DFT results

In the lab, unstrained OsAs2 (Pnnm) shows an optical gap of 0.9 eV (300 K, direct).
Q: What does HSE06@PBE give for omeiite (OsAs2) (Pnnm) (ε_biax = +1% in the (010) plane)?
A: The calculated band gap Eg is 1.19 eV.

Task: estimate the LDA result for monoclinic Mn2SSe (C2/m) (uniaxial strain ε = +0.8% along [001]).
Answer: calculated band gap Eg 0.00 eV

Q: What does rev-vdW-DF2 give for AlB2As3 (P3m1)?
A: The calculated band gap Eg is 0.00 eV.

Q: What does LDA give for orthorhombic Al3PAs2 (Imm2)?
A: The calculated band gap Eg is 1.42 eV.

Q: What does HSE06@PBE give for tetragonal K2PtH4 (I4/mmm) (-2.4% strain along [100], no Poisson relaxation)?
A: The calculated band gap Eg is 3.83 eV.

Q: What does optB88-vdW give for orthorhombic BaSrNbPbO6 (Pmmm)?
A: The calculated band gap Eg is 0.00 eV.

Task: estimate the HSE06 result for SnGeSi2O8 (Imm2) (-2% biaxial strain in the (010) plane).
Answer: calculated band gap Eg 5.21 eV

In the lab, Mg0.2Zn0.8O (wurtzite, P63mc) shows a band gap of 3.58 eV (film, 300 K, UV-Vis transmittance and reflectance).
Task: estimate the HSE06@PBE result for tetragonal MgZn4O5 (I-4) (ε_biax = +2% in the (001) plane).
Answer: calculated band gap Eg 2.87 eV

Task: estimate the PBEsol result for a two-dimensional structure of ZrPtSe4 (remark: doubtful: the gap is so narrow that the bands may be crossed or inverted).
Answer: calculated band gap Eg 0.09 eV

Q: What does HSE06 give for orthorhombic TiSiO4 (Cmmm) (ε_biax = +0.5% in the (001) plane)?
A: The calculated band gap Eg is 2.66 eV.

Experimentally, Al0.5In0.5N (alloy, wurtzite, P63mc) has an optical gap of 2.56 eV (film, sputtered on sapphire, degenerate n-type 10^20-10^21 cm-3, Burstein-Moss shifted).
Q: What does HSE06@PBE give for monoclinic InAlN2 (Cm) (+2.4% biaxial (100) strain at constant perpendicular cell length)?
A: The calculated band gap Eg is 1.99 eV.

Q: What does HSE06@PBE give for trigonal SnSi4C5 (P3m1) (uniaxial strain ε = +1.5% along [11-20])?
A: The calculated band gap Eg is 1.73 eV.

Task: estimate the r2SCAN+SOC result for hexagonal Pb2Zr2P3Cl3 (P-6m2) (lattice fixed to that of Pb2Ti2P3Cl3).
Answer: calculated band gap Eg 0.00 eV

Task: estimate the PBEsol result for tolbachite (CuCl2) (C2/m) (+3% shear strain between [100] and [010]) (remark: doubtful: so small a gap may close between the k-points).
Answer: calculated band gap Eg 0.03 eV

Task: estimate the r2SCAN result for orthorhombic CsAuSe (Cmcm).
Answer: calculated band gap Eg 2.07 eV

Task: estimate the LDA result for orthorhombic CsNbO3 (Amm2).
Answer: calculated band gap Eg 3.62 eV